When RuCu2 (space group Fm-3m) is calculated with DFT (PBE), the volume is 15.8 Å³ per atom.
We ran DFT (PBEsol) on Sc3RuC4 (space group Immm) and found that its cell parameter a is 3.283 Å, its unit-cell parameter b is 4.465 Å, its length of lattice vector c is 12.27 Å, its crystal density is 5.246 g cm⁻³, its avg. NN distance r_NN is 1.871 Å and its shortest center-to-vertex distance in the C coordination polyhedron is 1.429 Å. Experimentally, it has a = 3.311, b = 4.489, c = 12.385 Å (293 K, diffraction, on the paper's own axes).
When Cs2LiAlH6 (space group Fm-3m) is calculated with revPBE, the calculated min. direct gap is 2.526 eV.
When V2SiN2S2 (space group P-6m2) (biaxially strained by -2.4% in the (0001) plane, cell otherwise fixed) is calculated with DFT (PBEsol), the calculated E_g is 0.00 eV.
When MgCoO2 (space group Cm) (biaxial ε_∥ = -1%, (100) plane) is calculated with DFT (PBE), the maximum local spin moment is 2.360 μB, the strain energy is 1.312 meV atom⁻¹ and the direction-averaged in-plane stress σ_ip (positive for tension) is -1.617 GPa.
We ran r²SCAN+rVV10 on GaB4N5 (space group R3m) and found that its direction-averaged hole mass m_h (harmonic mean) is 0.880 m₀.
We ran MACE-MPA-0 (machine-learned potential) on SnSiO4 (space group C2) and found that its frequency of the lowest Γ-point optical mode (negative values denote imaginary frequencies) is -29.01 cm⁻¹.
We ran DFT (PBEsol) on γ-Li3AsO4 (space group Pnma) (biaxial ε_∥ = +1.5%, (001) plane) and found that its calculated min. direct gap is 4.040 eV.
We ran HSE06@PBE on Li2TaNbO6 (space group I4mm) (biaxial ε_∥ = +0.75%, (001) plane) and found that its calculated E_g is 3.87 eV.
When In4SbAs3 (space group P3m1) (biaxial ε_∥ = -1.6%, (0001) plane) is calculated with DFT (PBEsol), the (0001) out-of-plane strain is 0.958 %.
We ran HSE06@PBE on Sr2SeSO2 (space group Cc) (biaxially strained by +3% in the (001) plane, cell otherwise fixed) and found that its calculated min. direct gap is 2.449 eV.
When cubic antiperovskite La3AlN is calculated with PET-MAD-S 1.6 (machine-learned potential), the bulk modulus B_0 is 65 GPa.
We ran DFT (PBE) on ZnTe (space group F-43m) and found that its volume is 29.5 Å³ per atom. Measurements on it find a volume of 28.22 Å³/atom (diffraction).
We ran DFT (PBE) on 4H-SiC and found that its average electron effective mass is 0.35 m₀. In experiments on SiC (P63mc), the electron mass is 0.36 m_e (4H, conductivity).
When open-framework Si (Si24) is calculated with HSE06@PBE, the calculated min. direct gap is 1.136 eV. In the lab, it shows a smallest direct gap of 1.39 eV (powder, optical absorption edge).
We ran hybrid DFT (HSE06) on a sheet of SnGeSe2 (+2% uniaxial strain along a shortest lattice vector) (remark: doubtful) and found that its electron affinity is 3.54 eV.
When 2H-WSe2 (space group P63/mmc) (+4.5% shear strain between [1-100] and [0001]) is calculated with DFT (r2SCAN), the calculated E_g is 0.98 eV. In experiments on unstrained WSe2 (P63/mmc), the band gap is 1.22 eV (indirect).
We ran SevenNet-l3i5 (machine-learned potential) on HfZrSi2 (space group Pmc21) (-0.8% biaxial strain in the (010) plane) and found that its strain energy is 1.875 meV atom⁻¹ and its direction-averaged in-plane stress σ_ip (positive for tension) is -2.164 GPa.
We ran DFT (PBE) on Zn2HfSnN4 (space group Pc) (-0.75% uniaxial strain along [010]) and found that its strain energy is 0.392 meV atom⁻¹ and its uniaxial stress σ (positive in tension) is -1.162 GPa.
When Mg3ZnS4 (space group Pm-3m) (biaxial ε_∥ = -2.25%, (001) plane) is calculated with DFT (PBE) (remark: without LO-TO splitting), the highest optical phonon frequency at Γ is 348 cm⁻¹.
We ran r²SCAN+rVV10 on Hf3WO8 (space group P1) and found that its average DOS within approximately ±0.4 eV of the Fermi level is 0.402 states/eV per atom.
When HfPtS4 (space group P2/m) (biaxial ε_∥ = -1%, (100) plane) is calculated with PET-OMAD-S+D3(BJ) (machine-learned potential), the frequency of the lowest Γ-point optical mode (negative values denote imaginary frequencies) is -75.30 cm⁻¹.
When B2NP (space group P-6m2) is calculated with rev-vdW-DF2, the calculated E_g is 0.45 eV.
We ran DFT (PBE) on LuAlN2 (space group I41/amd) (on the lattice of YAlN2) and found that its avg. NN distance r_NN is 2.064 Å and its mean bond length between the Lu site and its 6 nearest neighbours is 2.352 Å.